First-principles data

| crystal | symmetry | system | method | result | observed |
|---|---|---|---|---|---|
| barium stannate (BaSnO$_3$) | #65 | with the lattice vectors of PbSnO$_3$ | GW (G₀W₀@PBE) | computed smallest direct gap 2.175 eV | unstrained BaSnO3 (cubic perovskite, Pm-3m): smallest direct gap 3.1 eV (single crystal, optical transmission) |
| WMo$_3$S$_8$ | #44 | -1.5% (010) biaxial strain | PET-OMat-S+D3(BJ) (machine-learned potential) | volume 17.1 Å³/atom | - |